1. nickel ditelluride (Pnnm): r²SCAN bulk modulus 77 GPa; vs observed: NiTe2 (P-3m1): bulk modulus = 53.3 GPa (synchrotron powder XRD at room temperature)